Calculations on cerium silver germanide (CeAgGe) (P63mc, no. 186) with HSE06 yield a volume of 23.4 Å³/atom. As measured, it has a volume of 22.98 Å³/atom (diffraction).

With PET-OMat-S (machine-learned potential), we obtain for AlRbC2O6 (R-3, no. 148) a volume of 12.6 Å³/atom.

With PBEsol, we obtain for Nb3Co (Fm-3m) a volume of 15.5 Å³/atom.

Calculations on half-Heusler IrTiAs (+0.5% biaxial strain in the (001) plane) with r2SCAN yield a volume of 17.2 Å³/atom.

With HSE06, we obtain for Zn3Mg2S4Te (R3m, no. 160) (+0.75% biaxial strain in the (0001) plane) a volume of 23.1 Å³/atom.

Calculations on rutile hafnium(IV) oxide (-1% biaxial strain in the (001) plane) with LAK yield a volume of 12.4 Å³/atom. When unstrained HfO2 (P21/c) is measured, the volume is 11.53 Å³/atom (diffraction).

Calculations on rubidium potassium thallium bromide (RbK2TlBr4) (P2/m, no. 10) (+1.2% biaxial strain in the (001) plane) with MACE-MPA-0 (machine-learned potential) yield a volume of 39.5 Å³/atom.

Calculations on Sc4In2C (I4/mmm) with MACE-MPA-0 (machine-learned potential) yield a volume of 21.6 Å³/atom.

With PBEsol, we obtain for Y2FeZnC (P4/mmm) (+2.4% uniaxial strain along [110]) a volume of 17.5 Å³/atom.

With EAM (force field), we obtain for MoPt2Cu intermetallic (P4/mmm, no. 123) a volume of 14.3 Å³/atom.

Calculations on cadmium mercury zinc sulfide (Cd2HgZnS4) (R3m, no. 160) (+1% uniaxial strain along [1-100]) with r2SCAN yield a volume of 24.1 Å³/atom.

Calculations on Cd4Zn2SeTe5 (P3m1, no. 156) (+1.5% biaxial strain in the (0001) plane) with PBEsol yield a volume of 31.6 Å³/atom.

With LDA, we obtain for SnGe6C (R3m, no. 160) a volume of 20.1 Å³/atom.

Calculations on cadmium zirconium oxide (Cd2ZrO4) (Imma, no. 74) with vdW-DF3-opt2 yield a volume of 14.4 Å³/atom.

With BEEF-vdW, we obtain for PtTiS2Se2 (P-3m1, no. 164) (at 4.5 GPa) a volume of 19.3 Å³/atom.

With PBEsol, we obtain for titanium monosilicide (P4/mmm, no. 123) a volume of 14.0 Å³/atom.

Calculations on NbTaAsSb (Pc, no. 7) with HISS yield a volume of 18.9 Å³/atom.

Calculations on SnZn3Te4 (P-43m) with HSE06 yield a volume of 33.0 Å³/atom.

With r2SCAN, we obtain for Sc4HfTiIr6 (C2/m) (+0.5% biaxial strain in the (100) plane) a volume of 16.6 Å³/atom.

With LDA, we obtain for cubic antiperovskite SnCa3O a volume of 20.8 Å³/atom. Measurements on SnCa3O (Pm-3m) find a volume of 22.59 Å³/atom (diffraction).

Calculations on InGaS2 (C2/c) with r2SCAN yield a volume of 24.8 Å³/atom.

With EAM (force field), we obtain for Pt2Cu5Ni intermetallic (I4/mmm, no. 139) (+1% biaxial strain in the (100) plane) a volume of 11.9 Å³/atom.

Calculations on Ti5Al intermetallic (Cmmm, no. 65) with vdW-DF-cx yield a volume of 16.5 Å³/atom.

Calculations on hafnium tantalum germanide (HfTaGe) (Ima2, no. 46) with r2SCAN yield a volume of 17.8 Å³/atom.

Calculations on Cd3ZnTe4 (Amm2) (-1.5% uniaxial strain along [100]) with PBEsol yield a volume of 32.3 Å³/atom.

Calculations on calcium copper nickel germanide (Ca2CuNiGe2) (P-4m2, no. 115) with r2SCAN yield a volume of 19.4 Å³/atom.

With r²SCAN+SOC, we obtain for Ca6PtAg intermetallic (Amm2, no. 38) (+0.75% uniaxial strain along [010]) a volume of 32.4 Å³/atom.

With r2SCAN, we obtain for calcium copper sulfide (CaCu2S2) (P-3m1, no. 164) a volume of 17.1 Å³/atom.

With PBEsol, we obtain for zinc aluminate spinel (-0.5% biaxial strain in the (001) plane) a volume of 9.4 Å³/atom. Experimentally, unstrained ZnAl2O4 (Fd-3m) has a volume of 9.46 Å³/atom (diffraction).

Calculations on strontium iridium tin silicide (Sr2Ir2SnSi) (P4mm, no. 99) with MACE-MPA-0 (machine-learned potential) yield a volume of 24.4 Å³/atom.

With r2SCAN, we obtain for TaRuAgCu intermetallic (Pmmm, no. 47) a volume of 14.9 Å³/atom.

Calculations on Ag2HgSnS2Se2 (Fmm2) (-1.2% biaxial strain in the (001) plane) with r2SCAN yield a volume of 26.2 Å³/atom.